Computed values

rhombohedral LaCoO₃ by vdW-DF => heat of formation -2.43 eV per atom; vs lab value: formation enthalpy -1232 kJ/mol (powder, 298.15 K, acid solution calorimetry)
Br5 Cl1 Rb2 Ru1 (No. 107) by DFT (PBEsol) => heat of formation -1.15 eV per atom
Al4 Ti1 (No. 166) by hybrid DFT (HSE06) => heat of formation -0.12 eV per atom
Mo1 N1 Zr1 (No. 129) by DFT (PBEsol) => heat of formation -1.27 eV per atom
Cs1 La1 Se2 (No. 164) by DFT-LDA => heat of formation -1.77 eV per atom
Cu2 Pb1 Te3 (No. 44) by DFT-LDA (remark: doubtful: it includes the strain energy of another functional's geometry) => heat of formation -0.03 eV per atom
Cu1 Pt1 Sc1 Zn1 (No. 216) by RPA@r2SCAN => heat of formation -0.65 eV per atom
Al1 Co2 Cu2 Ru3 (No. 107) by DFT-LDA (remark: doubtful: it includes the strain energy of another functional's geometry) => heat of formation 0.06 eV per atom
HfVC (Fmmm) by hybrid DFT (HSE06) => heat of formation -0.10 eV per atom
Sn2Si3 (Imm2) by r2SCAN+rVV10 => heat of formation 0.15 eV per atom
Ga2 N4 Si1 Zn1 (No. 121) by PET-OMat-S (machine-learned potential) => heat of formation -0.67 eV per atom
ordered Sc₀.₂₅Al₀.₇₅N (No. 6) by DFT (r2SCAN) => heat of formation -1.63 eV per atom
In1 Mg3 Pd3 (No. 166) by MS0 (remark: doubtful: it includes the strain energy of another functional's geometry) => heat of formation -0.66 eV per atom
C2 Ga1 In1 Sc4 (No. 187) by hybrid DFT (HSE06) => heat of formation -0.69 eV per atom
Co1 F6 W1 (No. 148) by DFT (r2SCAN) => heat of formation -2.46 eV per atom
Ba1 Zn2 (No. 191) by DFT (r2SCAN) => heat of formation -0.20 eV per atom
Ag1 Ga1 Pt2 (No. 139) by r2SCAN-L => heat of formation -0.31 eV per atom
Br3 Cs1 Sn1 (No. 140) by SevenNet-0+D3(BJ) (machine-learned potential) => heat of formation -1.49 eV per atom
Ga1 Sc1 Si1 Zn1 (No. 47) by MACE-MPA-0 (machine-learned potential) => heat of formation -0.41 eV per atom
HfOHI (R-3m) by HSE06+D3(BJ) => heat of formation -1.86 eV per atom
Au1 Ca2 P2 Pt1 (No. 187) by DFT (r2SCAN) => heat of formation -1.13 eV per atom
Ni1 P1 Y2 (No. 38) by DFT-LDA => heat of formation -1.05 eV per atom
BAl2PAs2 (Immm) by vdW-DF3-opt2 => heat of formation 0.21 eV per atom
Cs5 Cu1 Sb2 (No. 166) by r2SCAN+D3(BJ)-ATM => heat of formation -0.50 eV per atom